Calculated properties

Calculations on monoclinic Ag2CuSn [Pm] with r2SCAN yield a D(E) averaged from about 0.2 eV below to about 0.2 eV above EF of 0.262 states/eV per atom.
With PBE, we obtain for monoclinic CuBiCl4 [C2/m] (remark: doubtful: it includes the strain energy of another functional's geometry) a ΔEf of -0.73 eV per atom.
With PBEsol, we obtain for B2 RbCl (-1% biaxial strain parallel to (110)) a lowest q = 0 optical phonon frequency ν_opt (minus sign if imaginary) of 99.93 cm⁻¹ and a ⟨ε∞⟩ of 2.770. Experimentally, unstrained RbCl (Fm-3m) has an electronic permittivity of 2.18 (298 K).
Calculations on monoclinic Sr2InTaO6 [C2/m] (under biaxial strain of +3% in the (100) plane, other dimensions fixed) with TPSS yield a calculated band gap Eg of 3.52 eV. Experimentally, unstrained Sr2InTaO6 (P21/c) has a band gap of 3.84 eV (powder, diffuse reflectance).
Calculations on monoclinic InAlO3 [C2/m] with PBEsol yield a mean atomic volume of 10.9 Å^3/atom.
Calculations on hexagonal Zn2InAlO5 [P6_3/mmc] (+2% biaxial strain parallel to (0001)) with r2SCAN yield a static dielectric constant of 9.9.
Calculations on Ge3SSe2 [Immm] with LDA (remark: without LO-TO splitting) yield a top zone-centre optical mode of 192 cm⁻¹.
With LDA, we obtain for orthorhombic Si7C9 [Pmm2] (at 0.5 GPa) a D(E) averaged from about 0.4 eV below to about 0.4 eV above EF of 0.064 states/eV per atom.
With PET-MAD-S 1.6 (machine-learned potential), we obtain for monoclinic TaHfC2 [C2/m] a ΔEf of -0.95 eV per atom.
Calculations on HfGeTi2O8 [P422] (at 20 GPa) with PBE yield a mean atomic volume of 9.3 Å^3/atom.
Calculations on hexagonal close-packed Ag (-1.5% biaxial strain parallel to (0001)) with PBEsol yield a lowest q = 0 optical phonon frequency ν_opt (minus sign if imaginary) of 69.16 cm⁻¹.
Calculations on trigonal CrTiHfN3 [P3m1] with PBEsol yield a cell length a of 3.065 Å, a c-axis lattice parameter of 7.149 Å, a mass density of 9.149 g/cm3, a mean NN distance of 2.109 Å, a smallest first-neighbour distance of chromium of 2.050 Å and a d_max from Cr to its first coordination shell of 2.099 Å.